First-principles data

ZrAsS (C2/m) by r2SCAN+SOC → N(E) within ~0.4 eV of EF 0.172 states/eV per atom
Pt₂RhSc (P4/mmm) by LDA (VWN) → N(E) within ~0.4 eV of EF 0.806 states/eV per atom
GaFeZr₄ (P4/mcc) by hybrid DFT (HSE06) → N(E) within ~0.4 eV of EF 0.805 states/eV per atom
MgLaY (I4mm), Cd substituting for Mg, 1 in 9 by optB88-vdW → N(E) within ~0.4 eV of EF 1.209 states/eV per atom
Ga₄YbMg (P6̄m2) by r2SCAN+SOC (remark: doubtful) → N(E) within ~0.4 eV of EF 1.383 states/eV per atom
AlCo₃Sc₂ (R3̄m), Cd_Al, 1 in 4 by DFT (r2SCAN) (remark: doubtful: the cells may be in different spin or electronic states, so their differences needn't come from the stated change) → N(E) within ~0.4 eV of EF 0.757 states/eV per atom
Ga₄Mn (R3̄m), substitutional vanadium on the gallium site, 1 in 24 by HISS → N(E) within ~0.4 eV of EF 0.224 states/eV per atom, spin polarisation near the Fermi level -4.59 %, cell spin magnetic moment 2.794 μB, largest local spin magnetic moment μ_spin 2.983 μB
Mg3RhPt2 (P-3m1) by hybrid DFT (HSE06) → N(E) within ~0.4 eV of EF 0.175 states/eV per atom
Al₅CrV₃ (Imm2) by DFT (r2SCAN) (remark: doubtful) → N(E) within ~0.4 eV of EF 0.478 states/eV per atom, spin polarisation near the Fermi level 0.23 %, polycrystalline shear modulus in the Voigt-Reuss-Hill approximation 78.59 GPa, Young's modulus (Voigt–Reuss–Hill average) 188.8 GPa, frequency of the highest optical mode at Γ in the computed cell 353.3 cm⁻¹, largest local spin magnetic moment μ_spin 3.228 μB
Ni₃PdPtFe₃ (P4mm), neutral Ni_Fe (next to 4 Fe, 4 Ni and 4 Pd), 32-atom cell by r2SCAN+rVV10 → N(E) within ~0.4 eV of EF 0.765 states/eV per atom, spin polarisation near the Fermi level -63.19 %, cell spin magnetic moment 45.63 μB, largest local spin magnetic moment μ_spin 3.253 μB
L21 AlCo₂Nb by r2SCAN+SOC → N(E) within ~0.4 eV of EF 0.250 states/eV per atom, largest local spin magnetic moment μ_spin 1.178 μB, highest atom-resolved orbital moment mL in absolute value 0.031 μB; vs observed: ordered moment = 0.67 μB (for Co)
B1 ScS, Ga_Sc, 1 in 16 by DFT (r2SCAN) → N(E) within ~0.4 eV of EF 0.481 states/eV per atom
PdTa (P4/nmm), Al_Ta, 1 in 16 by DFT (r2SCAN) → N(E) within ~0.4 eV of EF 0.464 states/eV per atom
Al₄ZnAg₃Ba₂ (P4̄m2), neutral Baᵢ, 30-atom cell by DFT (r2SCAN) → N(E) within ~0.4 eV of EF 0.474 states/eV per atom
NbIr (P4/mmm), Cr substituting for Nb, 1 in 16 by r2SCAN-L → N(E) within ~0.4 eV of EF 0.774 states/eV per atom
Sc6Al2O (Fm-3m), S substituting for O, 1 in 4 by DFT (PBEsol) → N(E) within ~0.4 eV of EF 0.948 states/eV per atom